ordered Ge0.125Si0.875 [P-43m]; HSE06 hybrid DFT; calculated energy gap: 0.95 eV
Pd-Ag compound Pd7Ag2 [P-31m], (10-10) surface; r²SCAN+rVV10; electron work function: 4.71 eV
Tl4Si5O12 [C2/c]; r2SCAN meta-GGA; mean atomic volume: 16.9 Å^3/atom; vs measured: volume = 16.57 Å³/atom (293 K, diffraction)
kesterite-type CuInS4Zn2; HSE06 hybrid DFT; ΔEf: -0.80 eV per atom
yttrium cobalt boride YCo4B [P6/mmm]; revTPSS; theoretical density: 7.77 g/cm^3; DOS at EF: 1.10 per eV per atom
Bi2OSe2(001) surface [P4/nmm]; the study of adsorption in HSE06+D4 (starting from r²SCAN+rVV10's structures); adsorption energy of hydrogen from HSE06 with the D4 dispersion correction: 1.34 eV
Ca3PdCu [P21/m], (101) surface; r2SCAN meta-GGA; surface energy σ: 0.63 J/m^2
calcium aluminum oxide Ca8Al8O19 [Cm], (001) surface; r2SCAN meta-GGA (remark: may be polar); surface energy σ: 1.66 J/m^2